Simulation summary

compound & symmetry & case & experimental value & method & remark & result \\
\hline
indium orthotantalate & F$\bar{4}$3m, no. 216 & - & - & DSH & - & calculated minimum direct band gap 8.897 eV \\
KLiTe & P-6m2 & - & - & QSGW & - & calculated minimum direct band gap 4.225 eV \\
strontium magnesium iodide Sr$_{2}$MgI$_{6}$ & C2/m, no. 12 & - & - & LDA & - & calculated minimum direct band gap 2.980 eV \\
Ag2CdGeS4 & I-4 & +0.75% biaxial strain in the (001) plane & unstrained Ag2CdGeS4 (orthorhombic, Pna2_1, Pna21): band gap = 2.32 eV & r2SCAN & - & calculated minimum direct band gap 1.256 eV \\
Cd$_{3}$HgS$_{2}$Te$_{2}$ & P3m1, no. 156 & - & - & HSEsol & - & calculated minimum direct band gap 0.450 eV; directionally averaged hole effective mass (harmonic mean) 0.190 m_e \\
Zn$_{4}$MgSeTe$_{4}$ & Imm2, no. 44 & - & - & r2SCAN+D3(BJ) & - & calculated minimum direct band gap 1.907 eV \\
Zr$_{2}$N$_{2}$Se & P6$_{3}$/mmc, no. 194 & -0.5% biaxial strain in the (0001) plane & - & HSE06 & - & calculated minimum direct band gap 2.519 eV; strain energy 0.823 meV/atom; ⟨σ$_{∥}$⟩ (tension positive) -1.759 GPa \\
beryllium cadmium sulfide BeCd$_{3}$S$_{4}$ & P$\bar{4}$3m, no. 215 & - & - & HISS & - & calculated minimum direct band gap 3.235 eV \\
CdHfO3 & Cmcm & - & - & r2SCAN & - & calculated minimum direct band gap 3.261 eV \\
cesium lanthanum indium bromide CsLaIn$_{2}$Br$_{6}$ & R3, no. 146 & - & - & r2SCAN & - & calculated minimum direct band gap 3.003 eV \\
ZrSi$_{3}$CGe$_{3}$ & R3m, no. 160 & - & - & HSE06 & doubtful & calculated minimum direct band gap 1.701 eV \\
indium(II) oxide & I4/mmm, no. 139 & - & - & MS2 & - & calculated minimum direct band gap 0.726 eV \\
open-framework elemental silicon (Si24) & - & -0.8% uniaxial strain along [010] & unstrained Si (Cmcm): smallest direct gap = 1.39 eV (powder, optical absorption edge) & DD-r2SCANH & - & calculated minimum direct band gap 1.133 eV \\
Ga5PSb4 & Cm & - & - & r2SCAN+SOC & - & calculated minimum direct band gap 0.309 eV \\
calcium zirconium titanium nitride Ca$_{2}$ZrTiN$_{4}$ & P2/m, no. 10 & at 4 GPa & - & rSCAN & - & calculated minimum direct band gap 0.453 eV \\
francium barium strontium fluoride Fr$_{2}$BaSrF$_{6}$ & Fm$\bar{3}$m, no. 225 & - & - & r2SCAN+D3(BJ) & - & calculated minimum direct band gap 6.336 eV \\